ordered Cs0.5Rb0.5PbBi (Imm2), (0 1 0) facet, 7.0 Å film
functional: HSE06
conduction band minimum below the vacuum level: 2.4 eV

Ti2GaN (P6_3/mmc), antimony replacing gallium, 1 in 8
functional: r2SCAN
lattice parameter along the a axis: 3.005 Å
cell parameter along the c axis: 13.34 Å
average of the 12 shortest interatomic distances from the doping site: 2.909 Å
change in average atomic volume: 1.211 %

La3AuZn2 (P4/mmm), (1 1 0) facet, 10.5 Å film
functional: LDA
density of states within about 0.2 eV of the Fermi energy: 1.003 states/eV per atom

Ni2ZnAl2 (P-3m1)
functional: HSE06
density of states within about 0.2 eV of the Fermi energy: 0.310 states/eV per atom

Ru3CoAl4 (P4/mmm)
functional: HSE06
density of states within about 0.4 eV of the Fermi energy: 0.474 states/eV per atom

ordered In0.6Ga0.4P (I-4m2), (1 0 0) facet, 6.0 Å film
functional: PBEsol
VBM depth below vacuum: 5.1 eV

ordered GeS0.25Se0.75 (Pm)
functional: r2SCAN+rVV10
cell parameter along the c axis: 10.87 Å
conventional-cell β: 90.32 °

CsY2TlSe4 (P-6m2), (11-20) facet, 8.3 Å film
functional: r2SCAN
VBM depth below vacuum: 4.6 eV

Ti2Ru4PtAl3 (R3m), (11-20) facet, 8.5 Å film
functional: vdW-DF2
work function: 4.9 eV

trigonal BaSi2 (P-3m1)
functional: HSE06
density of states within about 0.4 eV of the Fermi energy: 0.232 states/eV per atom

MgRuCoSi (F-43m), neutral ruthenium-on-cobalt antisite defect, 32-atom cell
functional: LDA
density of states within about 0.4 eV of the Fermi energy: 0.668 states/eV per atom

Sc5Te3 (P-31m), lutetium replacing scandium (5-fold site), 1 in 30
functional: HSE06
density of states within about 0.4 eV of the Fermi energy: 0.602 states/eV per atom

YTi2Co2 (I4/mmm), (1 0 0) facet, 4.1 Å film
functional: r2SCAN
surface energy γ: 1.7 J m⁻²

chalcopyrite CuInS2, calcium replacing copper, 1 in 8
functional: WC
substitution energy E_sub: -1.9 eV

Al3B4N7 (R3m)
functional: r2SCAN
formation enthalpy: -1.1 eV per atom

Se (Pm-3m), I substituting for Se, 1 in 32
functional: SCAN
density of states within about 0.4 eV of the Fermi energy: 0.516 states/eV per atom

CdHg2S3 (Cmc21)
functional: HISS
theoretical largest energy gap near the Fermi level: 1.488 eV
theoretical E_gap (HOMO-LUMO): 1.488 eV

ordered Ge0.75Si0.25 (Pmc2_1), neutral germanium vacancy (site 2 of 3), 32-atom cell
functional: r2SCAN
remark: doubtful: a label or description may not fit the structure that was computed
maximum host-atom displacement: 2.178 Å

CaAlAsO (P63mc), (11-20) surface, 5.8 Å film
functional: r2SCAN
surface energy γ: 0.9 J m⁻²

AgCu7 (P2/m), gold replacing copper (site 5 of 5), 1 in 28
functional: LDA
density of states within about 0.4 eV of the Fermi energy: 0.279 states/eV per atom

W
functional: SG4
isotropic Poisson ratio (VRH): 0.291
longitudinal sound velocity v_l (polycrystalline): 5.275 km s⁻¹
S-wave velocity of the polycrystalline material: 2.865 km s⁻¹
Debye temperature from elastic constants: 379.7 K
measured: Poisson's ratio = 0.288 (bcc alpha-W, surface Brillouin spectroscopy), longitudinal speed of sound = 5410 m/s, transverse speed of sound = 2.89 km/s (polycrystal, 295 K), Debye temperature = 380.7 K (from elastic constants, from room-temperature ultrasonic elastic constants)

Ta2NbW5 (P-4m2), Ti substituting for Nb, 1 in 4
functional: r2SCAN
substitution energy E_sub: 0.1 eV

Bi2Se2Te, ultrathin sheet
functional: PBEsol
remark: doubtful
conduction band minimum below the vacuum level: 4.6 eV

Ge2C (I-4m2), nitrogen replacing carbon, 10% N
functional: r2SCAN
remark: doubtful: the average over energy may be far from the value at the Fermi level itself, and can even change the other way
density of states within about 0.4 eV of the Fermi energy: 0.109 states/eV per atom